At the PBEsol level, Ti2NbTa2C5 (R3m) shows a volume of 10.6 Å³ per atom.
According to PBEsol, Al8NAs4Sb3 (#156) (external pressure of 1.5 GPa) has a volume of 23.0 Å³ per atom.
At the LDA level, ordered GaP0.75As0.25 (#121) shows a volume of 20.3 Å³ per atom.
At the PBE level, CrVTe4 (#74) (external pressure of 2 GPa) shows a volume of 25.5 Å³ per atom.
According to PW91, Ta2Cu (#123) has a volume of 18.0 Å³ per atom.
According to PET-OMat-S (machine-learned potential), MgZnSSe (P3m1) (+1% biaxial strain in the (0001) plane) has a volume of 23.7 Å³ per atom.
Measurements on Co (Fm-3m) find a volume of 11.17 Å³/atom (diffraction). At the PW91 level, fcc cobalt shows a volume of 10.9 Å³ per atom.
According to MACE-MPA-0 (machine-learned potential), nickel antimonide (#194) (initial structure: wurtzite) has a volume of 21.5 Å³ per atom.
At the PBEsol level, Ge5Si2C (#156) (-1.5% uniaxial deformation along [11-20]) shows a volume of 19.2 Å³ per atom.
According to PET-MAD-S 1.6 (machine-learned potential), ordered Hf0.5Zr0.5N (#123) has a volume of 11.9 Å³ per atom.
In the lab, In (I4/mmm) shows a volume of 26.14 Å³/atom (diffraction). At the PBE level, In (Im-3m) shows a volume of 27.8 Å³ per atom.
At the PET-MAD-S 1.6 (machine-learned potential) level, RuNiSnSi (Pmn21) shows a volume of 15.5 Å³ per atom.
Measurements on unstrained BaTiO3 (R3m) find a volume of 12.84 Å³/atom (diffraction). At the PET-OMAD-S+D3(BJ) (machine-learned potential) level, barium titanium oxide (#20) ((001) biaxial strain, ε = +0.8%) shows a volume of 12.9 Å³ per atom.
At the PET-MAD-S 1.6 (machine-learned potential) level, ordered Ga0.8Al0.2N (#160) shows a volume of 11.2 Å³ per atom.
According to r²SCAN, Ba2TiTaO6 (#123) has a volume of 13.3 Å³ per atom.
At the PBEsol level, SiGa (#119) shows a volume of 16.5 Å³ per atom.
According to SevenNet-0 (machine-learned potential), Pb2WTeO8 (#82) has a volume of 15.8 Å³ per atom.
At the PET-OMat-S (machine-learned potential) level, AuPdCo2Ge4 (Pm) shows a volume of 15.5 Å³ per atom.
At the PET-OMat-S+D3(BJ) (machine-learned potential) level, β-mercurous molybdate shows a volume of 18.2 Å³ per atom.
Experiment gives Sn (I41/amd) a volume of 27.06 Å³/atom (298 K, diffraction). At the GFN1-xTB (tight binding) level, hexagonal diamond tin (#194) shows a volume of 34.5 Å³ per atom.
At the PBE+D3(BJ) level, TeSe5 (#5) ((001) biaxial strain, ε = +1.2%) shows a volume of 25.9 Å³ per atom.
At the CHGNet 0.3.0 (machine-learned potential) level, ordered Ba0.5Sr0.5TiO3 (#6) ((001) biaxial strain, ε = -1.2%) shows a volume of 12.9 Å³ per atom.
According to MACE-MPA-0 (machine-learned potential), Cu2ScAlO4 (P-3m1) has a volume of 11.8 Å³ per atom.
According to CHGNet 0.3.0 (machine-learned potential), PtIrGeSi (#31) (+2% uniaxial deformation along [010]) has a volume of 15.8 Å³ per atom.
At the PBE level, SrPbHf2O6 (#123) shows a volume of 14.2 Å³ per atom.
In the lab, Cu2O (Pn-3m) shows a volume of 12.96 Å³/atom (diffraction). According to PBEsol, dicopper oxide (#224) has a volume of 12.5 Å³ per atom.
According to PBE, Ti2Al3C4 (P63/mmc) (+0.5% biaxial strain in the (11-20) plane) has a volume of 11.0 Å³ per atom.
At the CHGNet 0.3.0 (machine-learned potential) level, ordered Hf0.5Ti0.5O2 (#166) shows a volume of 10.2 Å³ per atom.
Experimentally, unstrained VTe2 (C2/m) has a volume of 24.47 Å³/atom (diffraction). According to PBE+D3(BJ), 1T-VTe2 (P-3m1) (+1% uniaxial strain along [0001]) has a volume of 23.4 Å³ per atom.
According to MACE-MPA-0 (machine-learned potential), HfTaNbC3 (P3m1) (-1% uniaxial strain along [0001]) has a volume of 11.6 Å³ per atom.
According to LAK, RuSi2 (#225) has a volume of 15.2 Å³ per atom.
At the PBE level, Zr2CrB2 (P4/mbm) (remark: not the ground state) shows a volume of 13.1 Å³ per atom.